DFT results

Task: estimate the PBEsol result for the (110) surface of NiSi2 in Fm-3m (11.4 Å film).
Answer: vacuum work function 4.7 eV
When NiSi2 (Fm-3m) is measured, the work function is 5.03 eV.

Task: estimate the PBE result for the (001) surface of fcc Cu (d_slab = 7.1 Å) (remark: doubtful: it includes the strain energy of another functional's geometry).
Answer: surface energy γ 1.5 J/m^2
Measurements on Cu (Fm-3m) find a mean surface energy of 1.7 J/m² (approximate, solid-vapour).

Q: What does PBE give for the (11-20) surface of InGaAl2P4 in No. 160 (d_slab = 9.8 Å)?
A: The ionization potential (IP) is 5.5 eV.

Q: What does PBEsol give for the (11-20) surface of Rb4PtPdC4 in P-3m1 (5.3 Å film)?
A: The average distance from each atom to its closest neighbor is 2.059 angstrom, the film thickness (nucleus to nucleus) is 3.406 angstrom and the shortest interatomic distance d_min is 1.272 angstrom.

Q: What does PBE give for HfZr4CN4 in No. 8?
A: The lattice constant a is 10.80 angstrom, the b is 3.260 angstrom and the cell length c is 7.987 angstrom.

Task: estimate the r2SCAN+D3(BJ)-ATM+SOC result for a two-dimensional crystal of 1T-TiTe2 (3 layers thick).
Answer: vacuum work function 4.9 eV
In the lab, TiTe2 (1T-CdI2 type, P-3m1) shows a work function of 5.5 eV ((001) face, very-low-energy electron diffraction).

Q: What does PBEsol give for LaSi2NbO8 in I-4m2?
A: The atomic volume is 12 Å^3/atom.

Task: estimate the r2SCAN result for La3Sc in Pm-3m.
Answer: atomic volume 34 Å^3/atom

Task: estimate the LDA result for Sc2Ge2Se5 in No. 164.
Answer: formation energy per atom -1.0 eV/atom

Q: What does HSE06@PBE give for the (100) surface of Sr4As2O in I4/mmm (9.6 Å film)?
A: The computed E_g is 1.0 eV.

Task: estimate the PBEsol result for CsAlO2 in Fd-3m.
Answer: computed largest eigenvalue gap in the neighborhood of the Fermi level 4.368 eV and computed highest occupied to lowest unoccupied eigenvalue gap 4.368 eV

Task: estimate the rSCAN result for a two-dimensional crystal of MoSSe in No. 8 (thickness 1 layer) (remark: doubtful).
Answer: ionization potential (IP) 5.7 eV

Task: estimate the PBE result for the (11-20) surface of GaAlP2 in No. 160 (d_slab = 7.7 Å).
Answer: CBM depth below vacuum 4.2 eV

Q: What does SCAN give for the (11-20) surface of Cd5S3Se2 in No. 160 (d_slab = 6.3 Å)?
A: The computed E_g is 2.0 eV.

Task: estimate the PBE result for Ta3CN2 in No. 40.
Answer: lattice constant a 5.872 angstrom, b 9.085 angstrom, cell length c 5.305 angstrom, calculated density 13.68 g/cm3, average distance from each atom to its closest neighbor 2.100 angstrom and shortest interatomic distance d_min 2.048 angstrom

Task: estimate the r2SCAN+rVV10 result for the (110) surface of Cr2In in No. 139 (d_slab = 10.6 Å).
Answer: vacuum work function 4.7 eV

Task: estimate the PBE result for the (101) surface of CuAl2-type AgIn2 (d_slab = 11.2 Å).
Answer: surface energy γ 0.4 J/m^2

Q: What does PBEsol give for the (010) surface of MgZnO2 in No. 59 (d_slab = 4.2 Å)?
A: The CBM depth below vacuum is 3.1 eV.

Q: What does PBE+D3(BJ) give for As_Se (next to 3 Sn) in TaSnSe4 in No. 164 (site fraction 1/16)?
A: The lattice constant a is 3.624 angstrom, the cell length c is 12.19 angstrom, the mean dopant-site bond length (CN = 3) is 2.671 angstrom and the relative change in volume per atom is -0.528 %.

Q: What does PBE+D3 give for S substituting for Se in BiSbSeTe2 in R3m (1 in 7)?
A: The computed highest occupied to lowest unoccupied eigenvalue gap is 0.136 eV.

Task: estimate the PBEsol result for the (100) surface of Hf4CN2 in I-4m2 (6.8 Å film).
Answer: average distance from each atom to its closest neighbor 2.201 angstrom, film thickness (nucleus to nucleus) 4.806 angstrom and shortest interatomic distance d_min 2.134 angstrom

Q: What does optB86b-vdW give for a sheet of Mo3ReS8 in Cm (1 layer)?
A: The density of states N(E) averaged over approximately E_F ± 0.2 eV is 0.286 states/eV per atom.

Q: What does PBE+SOC give for the (110) surface of zinc-blende ZnSe in F-43m (12.2 Å film)?
A: The computed E_g is 1.6 eV.
In experiments on bulk ZnSe (zincblende, F-43m), the band gap is 2.82 eV (direct).

Q: What does PBEsol give for Ta8N5 in P4/mmm?
A: The formation energy per atom is -1.0 eV/atom.

Task: estimate the r2SCAN result for the (010) surface of AlNbO4 in Pnc2 (11.5 Å film) (remark: doubtful: it includes the strain energy of another functional's geometry).
Answer: surface energy γ 2.0 J/m^2

Task: estimate the PBEsol result for the (10-10) surface of Sn3SeTe2 in No. 164 (d_slab = 11.3 Å).
Answer: ionization potential (IP) 4.3 eV

Q: What does r2SCAN give for C substituting for N in Hf3N2O3 in Cmcm (25% C) (remark: doubtful)?
A: The computed largest eigenvalue gap in the neighborhood of the Fermi level is 2.324 eV.

Task: estimate the r2SCAN result for TaNbSe2Te2 in P-6m2 (remark: doubtful).
Answer: density of states N(E) averaged over approximately E_F ± 0.4 eV 0.757 states/eV per atom

Q: What does PBE give for CsPbBrCl2 in No. 31?
A: The hole effective mass (harmonic mean over directions) is 1.707 m_e.

Q: What does PBEsol give for V_Si[0] (site 3 of 4) in TiSiC2 in No. 156 (48-atom supercell) (remark: doubtful: the moment doesn't fit the electron count, so bands are partly filled on this k-mesh)?
A: The net spin magnetisation per cell is 1.21 Bohr magnetons and the maximum local spin moment is 0.124 Bohr magnetons.

Q: What does PBEsol give for V_N[0] (site 2 of 8) in SiGe5N8 in No. 9 (28-atom supercell) (remark: doubtful)?
A: The net spin magnetisation per cell is 0.500 Bohr magnetons and the maximum local spin moment is 0.043 Bohr magnetons.

Task: estimate the PBE result for the (001) surface of rocksalt ScN (d_slab = 13.4 Å).
Answer: density of states N(E) averaged over approximately E_F ± 0.2 eV 0.015 states/eV per atom